DFT results

| formula | space group | case | experimental value | method | remark | result |
|---|---|---|---|---|---|---|
| GeSi₅N₈ | Pm | +2.4% uniaxial strain along [001], other dimensions held | - | PBEsol | - | average nearest-neighbour interatomic distance 1.755 Å; shortest N–neighbor distance in the first coordination shell 1.738 Å; longest center-to-vertex distance in the N coordination polyhedron 1.846 Å |
| zinc-blende cadmium sulfide | - | - | volume = 24.81 Å³/atom (diffraction) | PBEsol | - | volume 24.7 Å^3/atom |
| ZnSiO3 | C2/m | -1.5% uniaxial strain along [010] | - | PBEsol | - | calculated direct band gap 2.829 eV |
| GeSiO₄ | Pmma | - | - | SevenNet-l3i5 (machine-learned potential) | - | formation energy -2.13 eV atom⁻¹ |
| rhombohedral molybdenum disulfide | - | - | - | GFN1-xTB (tight binding) | doubtful: it relaxed to a cell whose proportions differ from the given one's by over 8% | calculated bandgap energy 1.05 eV |
| gold(I) bromide | P4₂/ncm | - | - | optB88-vdW | - | K_0 21 GPa |
| Co₅Ge₂Si₃ | P4/mmm | at 2 GPa | - | PBEsol | - | (V − V_0)/V_0 -0.964 % |
| gold indium iodide AuInI₄ | R3̄m | - | - | PBE+D3(BJ) | - | density of states within about 0.4 eV of the Fermi energy 0.802 states/eV per atom |
| PbSnSTe | R3m | +1.2% biaxial strain in the (0001) plane | - | PW91 | doubtful: the gap is so narrow that the bands may be crossed or inverted | calculated bandgap energy 0.13 eV |
| barium bismuth niobium oxide Ba₂BiNbO₆ | P4/mmm | - | - | PBEsol | - | volume 15.6 Å^3/atom |
| tantalum pentoxide | Cmmm | +2.25% biaxial strain in the (001) plane, other dimensions held | - | r2SCAN | without LO-TO splitting | highest optical phonon frequency at Γ 764 cm-1 |
| tetragonal germanium dioxide | - | +1.5% biaxial strain in the (110) plane | unstrained GeO2 (rutile, P42/mnm): band gap = 4.68 eV | HSE06@PBE | - | calculated bandgap energy 2.56 eV |
| barium calcium fluoride BaCaF₄ | R3̄m | +1.5% biaxial strain in the (11-20) plane | - | PBE | - | CBM effective mass 0.51 m_e |
| indium aluminum antimonide InAlSb₂ | P4̄m2 | +0.5% biaxial strain in the (001) plane | - | PET-OMat-S (machine-learned potential) | - | volume 33.4 Å^3/atom |
| gallium aluminum oxide Ga₃AlO₆ | Cm | +1.6% biaxial strain in the (001) plane | Al0.5Ga1.5O3 (alloy, monoclinic beta, C2/m): band gap = 5.15 eV (film, XPS energy loss onset) | HSE06@PBE | - | calculated bandgap energy 4.34 eV |
| indium gallium aluminum nitride InGaAl₄N₆ | Cm | - | - | PET-OMAD-S+D3(BJ) (machine-learned potential) | - | K_0 188 GPa |
| magnesium telluride MgTe₃ | P4̄2₁m | - | - | PBEsol | without LO-TO splitting | highest optical phonon frequency at Γ 235 cm-1 |
| WS2 | P42/mnm | - | - | PBEsol | - | density of states within about 0.2 eV of the Fermi energy 0.523 states/eV per atom |
| PbSb2S2Te2 | R3m | - | - | LDA | - | formation energy -0.14 eV atom⁻¹ |
| GaAl3O6 | R-3 | R-3 order with 50% unlike pairs | - | PBEsol | - | volume 8.9 Å^3/atom |
| BaSrTi2O6 | P4/mmm | +2.4% biaxial strain in the (110) plane | - | PBEsol | - | volume 12.6 Å^3/atom |
| vanadium manganese silicide V₂MnSi | Fm3̄m | - | - | MACE-MPA-0 (machine-learned potential) | without LO-TO splitting | highest optical phonon frequency at Γ 317 cm-1 |
| Sr₂PH | P4/mmm | - | - | PBE | - | volumetric mass density 3.415 g/cm³; average nearest-neighbour interatomic distance 2.684 Å; cell length a 5.017 Å; lattice parameter c 4.003 Å; mean distance between the phosphorus site and the 8 closest atoms 3.209 Å |
| strontium lanthanum iridium oxide Sr₂LaIrO₆ | R3̄ | - | - | MACE-MPA-0 (machine-learned potential) | - | G_Hill 32.43 GPa; E_Hill 88.94 GPa; elastic constant C11 190.5 GPa; elastic constant C12 98.59 GPa; elastic constant C13 78.31 GPa; elastic constant C33 155.1 GPa |
| NaH₆TeO₆F | R3 | - | - | PBE | - | volume 9.7 Å^3/atom |
| In3BP4 | R3m | - | - | PET-OMAD-S (machine-learned potential) | - | K_0 73 GPa |
| copper cobalt manganese germanide CuCo₂MnGe₂ | P3̄m1 | - | - | PET-OMat-S (machine-learned potential) | without LO-TO splitting | highest optical phonon frequency at Γ 275 cm-1 |
| Cd₄Hg₂SSe₅ | P3m1 | - | - | PBE | - | volume 29.4 Å^3/atom |
| CrTe2 | - | sheet | - | PBE | - | magnetic moment per atom 0.81 Bohr magnetons per atom |
| SnGeSiO₆ | P2 | - | - | MACE-MPA-0 (machine-learned potential) | - | volume 17.6 Å^3/atom |
| CdSnSe2 | P-6m2 | - | - | MACE-MPA-0 (machine-learned potential) | - | formation energy -0.40 eV atom⁻¹ |
| NaCl-type zinc selenide | - | - | - | PBEsol | - | density of states within about 0.2 eV of the Fermi energy 0.343 states/eV per atom; average Fermi velocity 5.054 10⁵ m/s |